Task: estimate the r²SCAN+U with independent particles and G0W0's gap result for ilmenite-type CoTiO3 (using the r2SCAN+U-optimized structure).
Answer: electronic contribution to the dielectric constant 5.96
Experimentally, CoTiO3 (R-3) has an electronic permittivity of 5.18 (ilmenite, single crystal, in the basal plane, 300 K, far-infrared reflectivity fit).

Task: estimate the rVV10 result for Ca10Ge16B6O51 (space group Pba2, No. 32).
Answer: mean atomic volume 11.8 A^3/atom

Q: What does BLYP give for LaNiC2 (space group Amm2, No. 38)?
A: The a-axis lattice constant is 4.079 angstrom, the b-axis lattice constant is 4.612 angstrom and the lattice parameter c is 6.267 angstrom.
Measurements on it find a = 3.956, b = 4.563, c = 6.204 Å (on the paper's own axes).

Task: estimate the optB88-vdW result for CdSiO3 (space group P2_1/c, No. 14).
Answer: theoretical energy band gap 2.65 eV
When it is measured, the band gap is 5.1 eV (powder, 10 K, synchrotron UV-VUV luminescence excitation edge).

Q: What does BEEF-vdW give for orthorhombic α-CuSCN?
A: The ΔE_f is 0.16 eV per atom.

Task: estimate the revPBE+D3 result for FePS3 (space group C2/m, No. 12) (remark: D3 may have made this false; the highest of several in any direction).
Answer: zone-centre longitudinal optic mode frequency 575 1/cm

Q: What does rVV10 give for BaV6O11 (space group P6_3/mmc, No. 194)?
A: The a-axis lattice constant is 5.865 angstrom and the lattice parameter c is 13.329 angstrom.

Task: estimate the rev-vdW-DF2 result for M'-type YTaO4.
Answer: ΔE_f -3.46 eV per atom
In experiments on it, the formation enthalpy is -2067 kJ/mol (M' monoclinic, powder, 298 K, oxide melt solution calorimetry with literature oxide enthalpies).

Task: estimate the PBE0 result for hexagonal CdS.
Answer: electronic contribution to the dielectric constant 5.05
When it is measured, the electronic permittivity is 5.32 (wurtzite, 298 K).

Task: estimate the r²SCAN+D4 result for Pb5Ge3O11 (space group P3).
Answer: mean atomic volume 17.0 A^3/atom
Experiment gives Pb5Ge3O11 (P3) a volume of 16.76 Å³/atom (diffraction).

Q: What does B3LYP give for trippkeite CuAs2O4?
A: The a-axis lattice constant is 9.199 angstrom and the lattice parameter c is 5.631 angstrom.
Experimentally, CuAs2O4 (P42/mbc) has a = 8.57 Å (trippkeite, X-ray powder diffraction).

Q: What does revTPSS give for Ru2Ge3 (space group P-4c2, No. 116)?
A: The mean atomic volume is 15.0 A^3/atom.
In experiments on Ru2Ge3 (P-4c2), the volume is 14.76 Å³/atom (diffraction).

Task: estimate the r²SCAN+D3 result for IrS2 (space group Pnma, No. 62).
Answer: a-axis lattice constant 19.835 angstrom, b-axis lattice constant 3.567 angstrom and lattice parameter c 5.626 angstrom
Measurements on it find a = 19.791, b = 3.567, c = 5.624 Å (diffraction, on the paper's own axes).

Task: estimate the OFR2 result for zinc-blende GaSb (space group F-43m).
Answer: a-axis lattice constant 6.087 angstrom
Experiment gives it a = 6.095 Å (sphalerite, 298 K).

Q: What does vdW-DF3-opt2 give for Cr3Si-type Nb3Al?
A: The Nb spin magnetic moment m_s is 0.00 Bohr magnetons.

Q: What does LAK give for GaV4S8 (space group F-43m, No. 216)?
A: The a-axis lattice constant is 9.832 angstrom.
Experimentally, it has a = 9.665 Å (295 K, synchrotron powder X-ray diffraction).